DFT results

crystal	symmetry	system	lab value	method	theoretical Eg [eV]
YN	-	(001) surface slab, thickness ≈ 7 Å, In substituted for the outermost Y	-	DFT-PBEsol	0.00
Li2NbBiO6	R-3	(11-20) surface, 7.9 Å film	-	DFT-PBE	0.90
TiGe2O6	C2	-	-	DFT-HSE06	6.02
CsLuS2	R-3m	-	-	AM05	2.00
CoFe	-	(110) surface slab, thickness ≈ 8 Å	-	DFT-PBE	0.00
BiSbBr6	R3	-	-	r2SCAN+rVV10	2.64
ordered Sn0.5Si0.5O2 (010)	P2_12_12	4.9 Å thick film	-	PBE0@PBE	5.57
monoclinic HfO2 (001)	-	10.3 Å thick film	bulk HfO2 (P21/c): band gap = 5.9 eV	HSEsol	5.26
InP	-	(110) surface slab, thickness ≈ 8 Å, Sb substituted for the outermost P	-	RPBE+D3	0.57
delafossite CuInO2	R-3m	(11-20) surface, 6.7 Å film	-	DFT-PBE	0.30
KIn2Ga	F-43m	-	-	DFT-HSE06	0.00
InSb	-	(110) surface slab, thickness ≈ 12 Å	-	HSE06@PBE	1.07
ZrSnS4	P2/m	-	-	HSE03	0.26
ordered In0.5Ga0.5P0.5As0.5 (11-20)	P3m1	6.2 Å thick film	-	DFT-PBEsol	1.03
ordered Ge0.5Sn0.5O2 (001)	P2_1/c	10.3 Å thick film	-	revPBE	0.98
Pb2SSe	R-3m	(11-20) surface, 4.3 Å film	bulk PbS0.5Se0.5 (alloy, Fm-3m): band gap = 0.33 eV (300 K)	DFT-HSE06	2.33